{"formula": "BaHg3Ti4O12", "sg": "Im-3", "xc": "r2SCANh", "calculated smallest direct band-gap energy E_g,dir [eV]": 2.79, "bandgap calculated with spin–orbit coupling (SOC) [eV]": 2.71, "density [g/cc]": 8.05, "E_hull (compound itself excluded from the hull) [meV/atom]": 78}
{"formula": "Li2Zn2S3", "sg": "R-3m", "xc": "HSE06+D3", "calculated smallest direct band-gap energy E_g,dir [eV]": 2.90, "density [g/cc]": 3.86, "E_hull (compound itself excluded from the hull) [meV/atom]": 176}
{"formula": "monoclinic Sn3Ga4Os8Ge6", "sg": "#15", "xc": "HSE06", "calculated smallest direct band-gap energy E_g,dir [eV]": 0.92}
{"formula": "tetragonal MgAg2SiTe4", "sg": "#121", "xc": "HSE06", "calculated smallest direct band-gap energy E_g,dir [eV]": 1.39}
{"formula": "trigonal AlBiLuTe3", "sg": "#164", "xc": "r2SCAN+D4", "calculated smallest direct band-gap energy E_g,dir [eV]": 0.48}
{"formula": "GaS", "sg": "Pnnm", "xc": "HSE06", "calculated smallest direct band-gap energy E_g,dir [eV]": 2.94, "bandgap calculated with spin–orbit coupling (SOC) [eV]": 2.67, "measured": "GaS (P63/mmc): smallest direct gap = 2.8 eV (298 K, approximate one-photon absorption edge), band gap = 2.55 eV (derivative of transmittance and reflectance spectra)"}
{"formula": "half-Heusler NiScSb", "sg": "#216", "xc": "HSE06", "calculated smallest direct band-gap energy E_g,dir [eV]": 1.55, "bandgap calculated with spin–orbit coupling (SOC) [eV]": 0.35, "measured": "band gap = 0.38 eV (Arrhenius fit of resistivity)"}
{"formula": "ZnGa4P4S", "sg": "R3m", "xc": "HSE06", "calculated smallest direct band-gap energy E_g,dir [eV]": 2.40}